{"formula": "NiMn", "sg": "R-3m", "xc": "DFT (PBEsol)", "remark": "doubtful", "N(E) within ~0.2 eV of EF [states/eV per atom]": 1.649, "mean Fermi speed [10⁵ m/s]": 2.781}
{"formula": "Y2PdInGe4", "sg": "P4/mmm", "xc": "DFT (PBE)", "lowest q = 0 optical phonon frequency ν_opt (minus sign if imaginary) [1/cm]": 37.99}
{"formula": "ruthenium tetraoxide (RuO4)", "sg": "C2/c", "case": "at 6 GPa", "xc": "r2SCAN+D3(BJ)", "calculated energy gap [eV]": 2.27}
{"formula": "PbSrHf2O6", "sg": "P-6m2", "xc": "LAK", "calculated direct gap Eg,dir [eV]": 3.247}
{"formula": "ilmenite-type manganese metastannate", "case": "-1.5% biaxial strain in the (0001) plane", "xc": "DFT (r2SCAN)", "relative change in the (0001) interplanar spacing [%]": 1.562}
{"formula": "TiTaCo2", "sg": "P4/mmm", "xc": "DFT (PBE)", "θD^el [K]": 364.5}
{"formula": "InSe", "case": "sheet", "xc": "hybrid DFT (HSE06)", "valence band maximum below the vacuum level [eV]": 6.46}
{"formula": "Sc2InYN4", "sg": "P4/mmm", "xc": "rSCAN", "calculated direct gap Eg,dir [eV]": 0.660}
{"formula": "1T-hafnium(IV) sulfide", "xc": "hybrid DFT (HSE06)", "calculated direct gap Eg,dir [eV]": 2.694}
{"formula": "VW2MoS8", "sg": "P3m1", "case": "at 2 GPa", "xc": "DFT-LDA", "magnetization M [μB per atom]": 0.00}
{"formula": "CdI2-type stannic selenide", "case": "+1.5% uniaxial strain along [1-100]", "xc": "B3PW91", "calculated direct gap Eg,dir [eV]": 1.679, "experimental value": "unstrained SnSe2 (CdI2 type, P-3m1): smallest direct gap = 1.97 eV (single crystal, 77 K, allowed direct transitions, optical absorption edge)"}
{"formula": "Mo2S3Se", "sg": "P21/m", "case": "+2.4% biaxial strain in the (001) plane, other dimensions held", "xc": "HSE06@PBE", "calculated direct gap Eg,dir [eV]": 1.756}
{"formula": "Sn2SSe", "sg": "Pmm2", "xc": "DFT (PBE)", "cell volume per atom [Å3/atom]": 26.8}
{"formula": "ScSe", "sg": "Fm-3m", "case": "on the lattice of YSe", "xc": "DFT (PBE)", "C44 [GPa]": 17.75, "Hill-averaged Poisson ratio": 0.246, "longitudinal sound speed in the polycrystalline material [km/s]": 4.052, "transverse wave speed cT in a polycrystalline solid [km/s]": 2.351, "θD^el [K]": 269.2}
{"formula": "DyCrSb3", "sg": "Pbcm", "xc": "DFT (PBE)", "cell volume per atom [Å3/atom]": 23.9}
{"formula": "GdNi9Si2", "sg": "I41/amd", "xc": "PBE+U", "ΔEf [eV/atom]": -0.47}
{"formula": "ZrOTe", "sg": "P-4m2", "xc": "DFT (PBEsol)", "remark": "doubtful", "N(E) within ~0.2 eV of EF [states/eV per atom]": 0.258}
{"formula": "V2SSe3", "sg": "P3m1", "case": "on the lattice of W2SSe3", "xc": "DFT (PBE)", "magnetization M [μB per atom]": 0.29}
{"formula": "Ti3Ga", "sg": "P4/mmm", "xc": "DFT (PBE)", "N(E) within ~0.2 eV of EF [states/eV per atom]": 1.500, "mean Fermi speed [10⁵ m/s]": 2.314}
{"formula": "Li3N", "sg": "P6/mmm", "case": "+0.5% biaxial strain in the (0001) plane", "xc": "HSE06@PBE", "calculated energy gap [eV]": 2.07, "experimental value": "unstrained Li3N (P6/mmm): band gap = 2.2 eV (300 K)"}
{"formula": "TiGe", "sg": "F-43m", "case": "at 4 GPa", "xc": "DFT (PBEsol)", "lattice constant a [angstrom]": 5.657, "volumetric mass density [g/cm^3]": 4.421, "nearest-neighbor distance averaged over all atoms [angstrom]": 2.450, "avg. NN distance at the Ti site (4 neighbors) [angstrom]": 2.450, "experimental value": "TiGe (orthorhombic, Pmm2) at ambient pressure: density = 5.86 g/cm³"}
{"formula": "MoSSe", "sg": "P63mc", "xc": "HSE06+D3(BJ)", "calculated energy gap [eV]": 1.18, "experimental value": "MoSSe (P3m1): band gap = 1.96 eV (film, 1 layer, 13 K, scanning tunnelling spectroscopy)"}
{"formula": "cubic dimagnesium stannide", "case": "at 6 GPa", "xc": "revTPSS", "cell volume per atom [Å3/atom]": 23.2, "experimental value": "Mg2Sn (Fm-3m) at ambient pressure: volume = 25.80 Å³/atom (diffraction)"}
{"formula": "NiAs-type titanium(II) selenide", "xc": "PET-OMat-S (machine-learned potential)", "lowest q = 0 optical phonon frequency ν_opt (minus sign if imaginary) [1/cm]": 165.4}